DFT results

Within r2SCAN+D3(BJ), a substitutional magnesium impurity at the indium site (site 2 of 2) in rhombohedral In₂Al₃PAs₄ (space group R3m, #160) (1 in 8) is found to have a ΔE_sub of -0.09 eV.
tetragonal NiPdSi₂ (space group P4mm, #99) was studied in DFT (PBEsol), where its DOS within ~0.4 eV of E_F equals 0.294 states/eV per atom and its mixing energy relative to NiSi and PdSi in the Pmmn structure equals 43.05 meV per atom.
Within hybrid DFT (HSE06), a 2D form of rhombohedral Tl₂ZrBr₆ (space group R3̄, #148) (1 layer) is found to have a calculated lowest direct bandgap of 3.789 eV.
A (010)-oriented film of MgNi₅ (about 11 Å thick) was studied in hybrid DFT (HSE06), where its DOS within ~0.2 eV of E_F equals 0.185 states/eV per atom, its spin polarization near the Fermi level equals 5.72 % and its largest atomic spin magnetic moment equals 1.004 μB.
The (001) surface plane of orthorhombic MgScPt (space group Pnma, #62) (4.1 Å film) was studied in HISS (remark: doubtful), where its DOS within ~0.2 eV of E_F equals 0.464 states/eV per atom.
Within optB88-vdW, a (001)-oriented film of La₂Rh₂Zn (about 12 Å thick (on the ordered crystal's own axes)) is found to have an E_vac − E_F of 3.24 eV.
Within DFT (r2SCAN), the (001) surface plane of orthorhombic MnFe₄ (space group Fmmm, #69) (9.9 Å film) is found to have a surface energy γ of 2.73 J/m².
Ge substituting for Sb (6-fold site) in InSb-IV (space group Cmcm) (1 in 12) was studied in DFT (r2SCAN) (remark: doubtful: this method may have relaxed the cell to another structure than the given one), where its DOS within ~0.4 eV of E_F equals 0.379 states/eV per atom.
A (110)-oriented film of PdNi₂Zn₃ (about 8 Å thick) was studied in hybrid DFT (HSE06), where its calculated E_g equals 0.00 eV.
Within r2SCAN+rVV10, monoclinic Ta₅Fe (space group C2/m, #12) is found to have a DOS within ~0.4 eV of E_F of 0.899 states/eV per atom, a spin polarization near the Fermi level of -1.57 % and a largest atomic spin magnetic moment of 1.631 μB.
The (101̄0) surface plane of hexagonal Y₃MnAl₃Ge₂ (space group P6̄2m, #189) (11.9 Å film) was studied in MS0 (remark: not the ground state), where its E_vac − E_F equals 2.93 eV.
Within DFT (PBEsol), P substituting for S (site 1 of 2) in Sc2S3 (space group C2/c) (1 in 30) is found to have a net spin magnetization integrated over the cell of 1 μB.
The (110) surface plane of monoclinic La₃Pt₂Si₄ (space group C2/m, #12) (7.8 Å film) was studied in vdW-DF-cx, where its DOS within ~0.2 eV of E_F equals 0.651 states/eV per atom.
tetragonal lithium indium diselenide (space group I4₁/amd, #141) was studied in DFT (PBEsol), where its K_0 equals 44 GPa.
FeCo4Ni7 (space group P-1) was studied in hybrid DFT (HSE06) (remark: doubtful: it includes the strain energy of another functional's geometry), where its E_form equals -0.12 eV per atom.
Within r2SCAN+rVV10, a substitutional lead impurity at the aluminum site (site 1 of 2) in montebrasite (LiHAlPO₅) (1 in 4) is found to have a net spin magnetization integrated over the cell of 1 μB and a largest atomic spin magnetic moment of 0.232 μB.
A (0001)-oriented film of Co₃Pd (about 8 Å thick) was studied in hybrid DFT (HSE06) (remark: doubtful), where its E_vac − E_F equals 4.28 eV.
A neutral hafnium-on-palladium antisite defect in cubic ScHfIrPd (space group F4̄3m, #216) (32-atom cell) was studied in DFT (PBEsol), where its DOS within ~0.4 eV of E_F equals 0.771 states/eV per atom.
Within hybrid DFT (HSE06), the (001) surface of Ga-III (space group I4/mmm) (11.2 Å film) (remark: doubtful) is found to have a DOS within ~0.2 eV of E_F of 0.334 states/eV per atom.
The (10-10) surface of CoNi2Zn (space group R-3m) (5.8 Å film) was studied in hybrid DFT (HSE06), where its calculated E_g equals 0.00 eV.
The (101) surface plane of tetragonal Ni₈Sb (space group I4/mmm, #139) (12.9 Å film) was studied in GAM (remark: doubtful), where its E_vac − E_F equals 4.43 eV.
Within DFT (PBEsol), the (010) surface plane of lithium azide (LiN₃) (space group C2/m, #12) (6.6 Å film) is found to have a surface energy γ of 0.19 J/m².
Within r2SCAN+D3(BJ), the neutral scandium vacancy (next to 3 Se and 3 Te) in triclinic ScSbSe₂Te (space group P1, #1) (30-atom cell) is found to have an average outward displacement of the defect's nearest neighbors of 0.255 angstrom and a largest displacement of a host atom of 0.894 angstrom.
Within r2SCAN50, a substitutional selenium impurity at the nitrogen site in rhombohedral YWN₃ (space group R3c, #161) (1 in 24) is found to have a calculated energy gap between occupied and unoccupied states of 3.586 eV, a net spin magnetization integrated over the cell of 1 μB and a largest atomic spin magnetic moment of 0.377 μB.
When AgAlTe2 (I-42d) is measured, the band gap is 2.35 eV. chalcopyrite silver aluminum telluride was studied in DFT (LDA), where its calculated max. energy gap near E_F equals 0.971 eV and its calculated energy gap between occupied and unoccupied states equals 0.971 eV.
The (101̄0) surface plane of hexagonal Sc₃Pd₂Zn₃ (space group P6̄2m, #189) (11.9 Å film) was studied in MACE-MPA-0 (machine-learned potential), where its surface energy γ equals 1.30 J/m².
tetragonal Sc₃Ir₂Zn (space group P4/mmm, #123) was studied in hybrid DFT (HSE06), where its DOS within ~0.4 eV of E_F equals 0.279 states/eV per atom.
A neutral Cd vacancy in MgCdZn4S6 (space group R3m) (48-atom cell) was studied in hybrid DFT (HSE06), where its calculated max. energy gap near E_F equals 2.887 eV and its calculated energy gap between occupied and unoccupied states equals 0.000 eV.
As measured, GaAl2N3 (alloy, P63mc) has a band gap of 4.87 eV (film, optical transmittance and reflectance). Within HISS, tetragonal GaAl₂N₃ (space group I4̄m2, #119) is found to have a calculated lowest direct bandgap of 5.524 eV.
Sc substituting for Pt in L10 CoPt (space group P4/mmm) (1 in 16) was studied in PBEsol+DMFT, where its largest lasting magnetic moment of any d shell in the paramagnetic regime equals 1.204 μB and its largest unscreened (instantaneous) d-shell local moment equals 1.772 μB.
When Cr0.4Al0.6 (alloy) is measured, the formation enthalpy is -3.6 kcal/mol. Within rev-vdW-DF2, cubic Cr₂Al₃ (space group P4₁32, #213) (remark: doubtful: it includes the strain energy of another functional's geometry) is found to have an E_form of -0.11 eV per atom.
A substitutional nitrogen impurity at the oxygen site (site 1 of 3) in orthorhombic Y₃O₄Cl (space group Cmcm, #63) (1 in 16) was studied in MACE-MPA-0 (machine-learned potential), where its ΔE_sub equals 5.26 eV.